DFT results

A (010) slab of GdScSi<sub>2</sub> in Amm2 (8.3 Å film) was studied in DFT (PBE), where its E<sub>vac</sub> − E<sub>F</sub> equals 3.59 eV.
The (11-20) surface of Sc2GaAlN4 in P3m1 (8.3 Å film) was studied in DFT (PBEsol), where its E<sub>vac</sub> − E<sub>VBM</sub> equals 4.43 eV.
Within DFT (PBEsol), a (100) slab of ZrTiGeSi<sub>3</sub> in C2 (6.5 Å film) is found to have a surface formation energy of 1.81 J m-2.
Within PBEsol+D3(BJ), a freestanding sheet of CdZnCl<sub>4</sub> in C2/m (2 layers) is found to have an E<sub>vac</sub> − E<sub>VBM</sub> of 7.80 eV.
Within DFT (PBE), HfZr<sub>2</sub>N<sub>3</sub> in I4/mmm is found to have a lattice parameter along the a axis of 3.236 Å, a unit-cell parameter c of 13.73 Å, a mass per unit volume of 9.305 g/cc, an average nearest-neighbor distance of 2.257 Å and a minimum distance between any two atoms of 2.223 Å.
The (100) surface of RbAuI3 in C2/m (11.7 Å film) was studied in optB88-vdW, where its surface formation energy equals 0.24 J m-2.
Within PET-OMAD-S (machine-learned potential), TaTi<sub>5</sub>C<sub>4</sub>Si<sub>2</sub> in P3m1 is found to have a formation energy per atom of -0.89 eV per atom.
Within PET-MAD-S 1.6 (machine-learned potential), In<sub>2</sub>Al<sub>5</sub>AsP<sub>6</sub> in Cm is found to have a v<sub>t</sub> (polycrystal) of 3.480 km/s and a Debye temperature derived from elastic moduli of 409.8 K.
Within r²SCAN+D3(BJ), a freestanding sheet of 2H-GaS (1 layer) is found to have a cleaving energy of 0.27 J m-2.
Within BLYP, H substituting for O (site 1 of 4) in Ba3ZrSn2O9 in P4/mmm (1 in 18) (remark: doubtful: it includes the strain energy of another functional's geometry) is found to have a ΔE<sub>sub</sub> of 3.27 eV.
Within rev-vdW-DF2, P substituting for S (site 1 of 3) in WMoS3Te in P3m1 (1 in 12) is found to have a ΔE<sub>sub</sub> of 1.53 eV.
Within WC, the (110) surface of PbLi2Sn in Fm-3m (7.4 Å film) (remark: doubtful: it includes the strain energy of another functional's geometry) is found to have a surface formation energy of 0.63 J m-2.
Within optB86b-vdW, a zinc dopant on an aluminum site (site 1 of 3) in InAl<sub>3</sub>As<sub>4</sub> in Cm (8.33% Zn) is found to have a calculated largest energy gap near the Fermi level of 1.174 eV and a calculated energy gap between occupied and unoccupied states of 0.000 eV.
Within DFT (PBE), InGaAsSb in Pmm2 is found to have an atomic volume of 29.7 Å^3/atom.
A (110) slab of cubic GaSb (6.6 Å film) was studied in DFT (PBE), where its E<sub>vac</sub> − E<sub>VBM</sub> equals 4.58 eV. Experiment gives it an ionisation energy of 4.91 eV ((110) face).
Within PET-OMat-S (machine-learned potential), a (110) slab of CoNiAl<sub>2</sub> in P4/mmm (4.1 Å film) is found to have a surface formation energy of 1.84 J m-2.
Within DFT (PBE), the (100) surface of HfTiN in Pmn21 (4.7 Å film) is found to have an average nearest-neighbor distance of 2.026 Å, a separation of the film's two opposite outermost atomic planes of 3.094 Å and a minimum distance between any two atoms of 1.936 Å.
A neutral niobium vacancy in Nb<sub>2</sub>CSn MAX phase in P6<sub>3</sub>/mmc (32-atom cell, from the pure elements) was studied in SCAN (remark: doubtful: it includes the strain energy of another functional's geometry), where its energy of formation equals 2.61 eV.
Within r²SCAN+rVV10, LiSbTe<sub>2</sub> in P-3m1 (remark: doubtful: it includes the strain energy of another functional's geometry) is found to have a formation energy per atom of -0.49 eV per atom.
Within r2SCAN meta-GGA, a neutral nitrogen vacancy (next to 3 Sc and 3 Y) in YScAlN<sub>3</sub> in P3m1 (24-atom cell) (remark: doubtful) is found to have a net spin magnetization integrated over the cell of 0.126 μ_B and a max. atomic spin moment m<sub>s</sub> of 0.021 μ_B.
A lead dopant on an aluminum site (site 1 of 3) in GaAlAs<sub>2</sub> in P1 (1 in 6) was studied in DFT (PBE) (remark: doubtful), where its ΔE<sub>sub</sub> equals 1.96 eV.
Within DFT (PBEsol), a (11-20) slab of BiAs in R3m (12.6 Å film) is found to have an average nearest-neighbor distance of 2.783 Å, a separation of the film's two opposite outermost atomic planes of 10.67 Å and a minimum distance between any two atoms of 2.756 Å.
Au<sub>4</sub>CuAgSn<sub>6</sub> in P3m1 was studied in LAK (remark: doubtful: it includes the strain energy of another functional's geometry), where its formation energy per atom equals 0.07 eV per atom.
A film, in (001) orientation, of Mo (about 8 Å thick) was studied in DFT-LDA, where its calculated band gap E<sub>g</sub> equals 0.00 eV.
A (11-20) slab of Be<sub>2</sub>YTaSi<sub>2</sub> in P-3m1 (5.6 Å film) was studied in DFT (PBEsol), where its surface formation energy equals 1.91 J m-2.
Within SevenNet-l3i5 (machine-learned potential), a (11-20) slab of GaAlN<sub>2</sub> in P3m1 (9.5 Å film) is found to have a surface formation energy of 1.92 J m-2.
Within GLLB-SC, SnGe<sub>3</sub>Si<sub>8</sub> in C2 is found to have a hole effective mass (harmonic mean over directions) of 0.206 m₀.
Within DFT-LDA, Li2GaAlO4 in C2/m is found to have an average electron effective mass of 0.46 m₀.
Within optB88-vdW, MnP-type PtSi is found to have an electronic DOS in a window of about ±0.4 eV centered on the Fermi energy of 0.236 states/eV per atom.
A freestanding sheet of rhombohedral MoS<sub>2</sub> (1 layer) was studied in PBE+D3(BJ), where its formation energy per atom equals -0.91 eV per atom.
A (010) slab of HfTiN<sub>2</sub> in Pmmn (8.8 Å film) was studied in DFT (PBE), where its electronic DOS in a window of about ±0.2 eV centered on the Fermi energy equals 0.444 states/eV per atom.
Hf<sub>3</sub>S<sub>3</sub>Te<sub>2</sub>Se in C2/m was studied in PBE+D3(BJ), where its electronic DOS in a window of about ±0.4 eV centered on the Fermi energy equals 0.226 states/eV per atom and its energy relative to the composition-weighted average of HfSSe and HfSTe in their P-3m1 forms equals 5.730 meV atom⁻¹.